Computed values

Formula & Symmetry & Case & experiment & Method & Remark & Result \\
\hline
Ca2TiPbO6 & P4/mmm & - & - & MACE-MPA-0 (machine-learned potential) & - & V/N 13.6 Å³ per atom \\
tetragonal PbTiO3 & P4mm & - & volume = 12.63 Å³/atom (diffraction) & DFT (PBE) & - & V/N 14.1 Å³ per atom \\
CaF2-type NiSi2 & - & - & - & DFT (PBE) & - & C44 68.71 GPa \\
MoSeSnTe3 & P3m1, no. 156 & - & - & r2SCAN+rVV10 & doubtful: it includes the strain energy of another functional's geometry & ΔHf -0.14 eV/atom \\
Ba2H3NO6 & P-62m, no. 189 & - & - & DFT (LDA) & - & calculated Eg (direct) 2.502 eV \\
ZrMoN2 & P-3m1 & - & - & DFT (PBEsol) & - & N(E) within ~0.2 eV of EF 0.356 states/eV per atom \\
HfLaNO2 & Pmma, no. 51 & on the lattice of LaTiNO2 & - & DFT (PBEsol) & - & effective mass of electrons 0.47 m0 \\
α-cristobalite SiO2 & P41212 & - & highest zone-centre phonon = 1196 cm⁻¹ (powder, infrared spectroscopy) & DFT (r2SCAN) & without LO-TO splitting & highest optical phonon frequency at Γ 1199 cm⁻¹ \\
Ca2O6SnTi & Fm-3m, no. 225 & - & - & MACE-MPA-0+D3(BJ) (machine-learned potential) & - & V/N 12.4 Å³ per atom \\
Al3Ga2InN6 & Cm, no. 8 & -1.5% uniaxial strain along [100] & - & GW (G0W0 from PBEsol) & - & calculated energy gap 3.72 eV \\
Pb2SiGe3 & Cm & - & - & PET-OMat-S (machine-learned potential) & - & ΔHf 0.25 eV/atom \\
Mn2PdAu & Fm-3m & - & - & DFT (LDA) & not the ground state & N(E) within ~0.2 eV of EF 0.697 states/eV per atom; mean carrier speed at the Fermi energy 5.261 10⁵ m/s; spin polarization near the Fermi level -54.05 %; highest spin moment of any atom 3.604 μB; C11 161.7 GPa; C12 162.8 GPa \\